Computed values

Q: What does r2SCAN+U give for Li2Cr3NbO8 (P6_3mc)?
A: The net spin moment is 0.00 μB/atom.

Task: estimate the r2SCAN+rVV10 result for ordered CsI0.5Br2.5 (R-3m).
Answer: volumetric mass density 4.43 g/cm3, ΔE vs. competing phases 2 meV/atom and cohesive energy 2.42 eV/atom

Task: estimate the r2SCAN+U fit to orders, mean field result for NiCoF6 (P-1).
Answer: mean-field Curie temperature from energy mapping 346 K

Q: What does r2SCAN give for Cs2CrO4 (P-3m1)?
A: The theoretical E_gap is 3.40 eV.

Q: What does r2SCAN give for Rb2Cu3S3 (P4/nmm) (no spin)?
A: The E_f is -0.69 eV/atom.

Q: What does r2SCAN+U give for MnFeO2(OH)2 (P2_1)?
A: The E_f is -1.57 eV/atom.

Q: What does r2SCAN+U give for NiSi(BO3)2 (R-3)?
A: The G-modulus is 126 GPa and the elastic modulus is 314 GPa.

Task: estimate the r2SCAN result for cubic CaZrF6 (remark: without LO-TO splitting).
Answer: highest Γ-point phonon frequency 629 1/cm
Experimentally, CaZrF6 (Fm-3m) has a highest zone-centre phonon of 637 cm⁻¹ (powder, 295 K, micro-Raman).

Task: estimate the r2SCAN result for CeYAs (I4/mmm).
Answer: average volume per atom 24.1 Å³ per atom

Task: estimate the r2SCAN result for KNbO3 (Pm-3m).
Answer: average volume per atom 12.8 Å³ per atom
As measured, KNbO3 (P4mm) has a volume of 12.98 Å³/atom (diffraction).

Task: estimate the scattering in proportion to the density of states in r2SCAN with spin-orbit coupling result for half-Heusler TaRhSn (temperature: 900, doping: 20).
Answer: Seebeck coefficient at 900 K and an electron concentration of 10²⁰ cm⁻³ with a scattering rate proportional to the density of states -156 μV K⁻¹ and Seebeck coefficient α at 900 K for 10²⁰ cm⁻³ hole doping with relaxation time τ ∝ 1/DOS 354 μV K⁻¹

Task: estimate the r2SCAN result for BaAuPb (P-6m2).
Answer: volumetric mass density 9.46 g/cm3, cohesive energy 3.48 eV/atom and electronic DOS g(EF) 0.36 per eV per atom

Task: estimate the PBE result for Zr4CrSi3 (I4/mcm).
Answer: E_f -0.72 eV/atom

Q: What does r2SCAN give for ScPt2Si (Cmcm)?
A: The G-modulus is 78 GPa and the elastic modulus is 206 GPa.

Q: What does r2SCAN+rVV10 give for MnRuAs (P-62m)?
A: The volumetric mass density is 8.75 g/cm3, the ΔE vs. competing phases is -84 meV/atom, the cohesive energy is 4.80 eV/atom and the electronic DOS g(EF) is 0.21 per eV per atom.

Q: What does r2SCAN+U+rVV10 give for RbMnTiO4 (C2/m)?
A: The E_f is -2.58 eV/atom.

Task: estimate the r2SCAN+U result for Mn3OsO6 (P1).
Answer: volumetric mass density 6.78 g/cm3 and ΔE vs. competing phases 17 meV/atom

Q: What does HSE06 with spin-orbit coupling give for Bi2MgTe4 (R-3m)?
A: The theoretical E_gap is 0.13 eV.

Q: What does r2SCAN+U give for NaLaV2O6 (P4mm)?
A: The net spin moment is 0.00 μB/atom.

Q: What does r2SCAN+rVV10 give for Ge7Te2I10 (P-3m1)?
A: The theoretical E_gap is 0.53 eV.

Task: estimate the r2SCAN+rVV10 result for Nd3Zn3Ge4 (I-43d).
Answer: G-modulus 32 GPa and elastic modulus 84 GPa

Task: estimate the r2SCAN result for HfNb3Co8 (R3m).
Answer: largest site-resolved magnetic moment 1.65 μB, magnetic polarization J 0.86 T, absolute spin polarisation at the Fermi level 16 % and ferromagnetic stabilization energy relative to the lowest competing magnetic order 31 meV per magnetic atom

Q: What does r2SCAN+rVV10 give for Mn2O3(OH) (P21/m)?
A: The largest site-resolved magnetic moment is 3.19 μB, the magnetic polarization J is 0.18 T and the ferromagnetic stabilization energy relative to the lowest competing magnetic order is -30.7 meV per magnetic atom.

Task: estimate the PBE result for Sc2ZrCu2Si3 (Cmcm).
Answer: E_f -0.70 eV/atom